Calculated properties

PBEsol0 gives Al2AsSb in P3m1 (on the lattice of Ga2AsSb) a calculated band gap of 1.83 eV.
PBEsol predicts that rhombohedral Cd4NiSe5 in R3m (at 2 GPa) has a volume of 25.1 Å³ per atom.
LDA predicts that epsilon-TaN in P-62m has a density of states within about 0.2 eV of the Fermi level of 0.102 states/eV per atom.
r2SCAN gives cubic perovskite PbTiO3 a volume of 12.2 Å³ per atom. Experimentally, PbTiO3 (P4mm) has a volume of 12.68 Å³/atom (298 K, diffraction).
LDA gives a sheet of PbZrBr6 (-3% biaxial strain in its plane) an ionization potential of 6.81 eV.
r2SCAN+rVV10 gives LiAlPI in P63mc a calculated band gap of 0.00 eV.
Stillinger-Weber (force field) predicts that trigonal Cd3Zn3S5Se in P3m1 has a volume of 22.8 Å³ per atom.
LDA predicts that cubic ordered In0.75Ga0.25P in P-43m has a calculated band gap of 0.81 eV. Measurements on In0.75Ga0.25P (P63mc) find a band gap of 1.6 eV (nanostructure, 10 K, photoluminescence assigned to band-to-band emission).
PBE predicts that cubic Cr in I-43m has a volume of 11.9 Å³ per atom. In the lab, Cr (Im-3m) shows a volume of 11.99 Å³/atom (diffraction).
LDA predicts that ZrSnO4 in Cmmm has a static permittivity of 18.2.
PBE0 gives trigonal ordered Sc0.5Al0.5N in P3m1 a calculated band gap of 5.30 eV.
PET-OMAD-S (machine-learned potential) predicts that MgZnO2 in Cmmm (+1.6% biaxial strain in the (001) plane) has a lowest optical phonon at the zone centre (negative if imaginary) of 72.34 cm⁻¹.
SevenNet-l3i5 (machine-learned potential) gives tetragonal ordered Hf0.5Zr0.25Ti0.25S2 in I-4 an energy of formation of -1.26 eV per atom.
PBE predicts that antiperovskite Sc3InN in Pm-3m (+1% biaxial strain in the (001) plane, other dimensions held) has a mean distance to the nearest neighbour of 2.433 Å, a shortest distance from Sc to its first shell of neighbours of 2.235 Å and a longest distance from Sc to its first shell of neighbours of 2.258 Å.
PBEsol predicts that BaAlBO3F2 in P-62c (-1.5% biaxial strain in the (0001) plane, other dimensions held) (remark: doubtful) has a hole mass (harmonic mean over directions) of 3.886 m_e.
PBEsol gives rhombohedral ordered In0.75Sc0.25N in R3m a density of 6.109 g/cm³, a mean distance to the nearest neighbour of 2.129 Å, a lattice constant a of 3.507 Å, a lattice constant c of 34.10 Å and a mean distance from the Sc site to its 4 nearest neighbours of 2.102 Å.
RPBE gives trigonal Ti2HfCN2 in P3m1 (+2.4% biaxial strain in the (0001) plane) a volume of 11.1 Å³ per atom.
rev-vdW-DF2 predicts that PbO-type FeTe has a volume of 21.2 Å³ per atom. Measurements on FeTe (P63/mmc) find a volume of 17.67 Å³/atom (diffraction).
PBE0 predicts that tetragonal ordered Hf0.5Ti0.5O2 in P-4m2 (on the lattice of HfZrO4) has a calculated band gap of 4.25 eV. Experimentally, Hf0.5Ti0.5O2 (orthorhombic, Pbcn) has an optical gap of 3.42 eV (film, as deposited, indirect allowed transition, XPS Hf:Ti 0.48:0.52, optical absorption).
PET-OMat-S (machine-learned potential) gives hexagonal Rb5CuSe3 in P-62m (+3% biaxial strain in the (11-20) plane) (remark: without LO-TO splitting) a top optical phonon of 161 cm⁻¹.
PBEsol predicts that trigonal ordered Hg0.5Zn0.5S0.5Te0.5 in P3m1 has an energy of formation of -0.26 eV per atom.
LDA predicts that orthorhombic InGaAlP3 in Imm2 (on the lattice of InGaAlAs3) has a calculated smallest direct gap of 0.804 eV.
PBE gives hexagonal LaPb2 in P6/mmm a volume of 32.7 Å³ per atom.
PBE predicts that hexagonal Ta4Mn9Co3 in P-6m2 has a lattice constant a of 5.322 Å and a lattice constant c of 8.532 Å.